{"compound": "SnSiO4", "space_group": "No. 65", "system": "(001)-plane biaxial strain: +1%, cell clamped out of plane", "method": "PBEsol", "ε(0)": 13.4}
{"compound": "delafossite AgCoO2", "space_group": "No. 166", "method": "RPBE", "average volume per atom [A^3/atom]": 11.4}
{"compound": "In3Ga2BN6", "space_group": "No. 156", "system": "at a pressure of 7.5 GPa", "method": "PBE", "calculated minimum vertical band gap [eV]": 0.275}
{"compound": "CoNi3Si8", "space_group": "R-3m", "method": "LDA", "near-Fermi-level density of states (DOS, window half-width ≈ 0.4 eV) [states/eV per atom]": 0.229}
{"compound": "MgAl2TiO6", "space_group": "No. 123", "method": "r2SCAN", "reciprocal of the direction-averaged inverse hole effective mass [m0]": 0.710}
{"compound": "PtPdTe2Se2", "space_group": "No. 6", "system": "at a pressure of 1 GPa", "method": "PBE", "average volume per atom [A^3/atom]": 22.6}
{"compound": "cubic perovskite BaRuO3", "space_group": "Pm-3m", "method": "PBEsol", "remark": "doubtful", "near-Fermi-level density of states (DOS, window half-width ≈ 0.2 eV) [states/eV per atom]": 0.689, "highest spin moment of any atom [μ_B]": 0.820}
{"compound": "Ba3Au2", "space_group": "No. 148", "system": "-1% isotropic strain within the (0001) plane", "method": "CHGNet 0.3.0 (machine-learned potential)", "total energy per atom referenced to zero strain [meV per atom]": 0.639, "average in-plane stress (σ_xx + σ_yy)/2 (tensile > 0) [GPa]": -0.269}
{"compound": "LiBiO3", "space_group": "No. 148", "method": "PBE", "C44 [GPa]": 1.10}
{"compound": "ZnSiN2", "space_group": "No. 160", "system": "using the ZnGeN2 cell parameters", "method": "PBE", "min. optical phonon freq. at Γ (imag. as negative) [cm-1]": 168.2}
{"compound": "TiSi2GeO8", "space_group": "No. 2", "system": "at a pressure of 4 GPa", "method": "PBE0", "calculated energy gap [eV]": 4.29}
{"compound": "Li2TaVO6", "space_group": "No. 146", "system": "using the Li2TaNbO6 cell parameters", "method": "HSE06+D3(BJ)", "calculated minimum vertical band gap [eV]": 3.986}
{"compound": "Co2PtCu4", "space_group": "No. 160", "system": "-3.6% isotropic strain within the (0001) plane", "method": "EAM (force field)", "average volume per atom [A^3/atom]": 11.5}
{"compound": "Pb2Al", "space_group": "No. 139", "method": "PBE", "average volume per atom [A^3/atom]": 27.4}
{"compound": "Rb2K2Mn3O5", "space_group": "P-1", "method": "PBE+U", "enthalpy of formation [eV atom⁻¹]": -1.68}
{"compound": "Ru", "space_group": "Fm-3m", "method": "r2SCAN", "C44 [GPa]": 266.6, "Poisson's ratio (Voigt–Reuss–Hill average)": 0.249, "aggregate compressional wave velocity V_P [km/s]": 6.990, "polycrystalline transverse sound velocity [km/s]": 4.039, "Debye temperature from elastic constants [K]": 559.2, "experiment": "Ru (P63/mmc): longitudinal speed of sound 6.78 km/s (single crystal, 295 K); Ru (hcp, P63/mmc): Poisson's ratio 0.25, transverse speed of sound 3740 m/s; Ru (hexagonal, P63/mmc): Debye temperature 600 K"}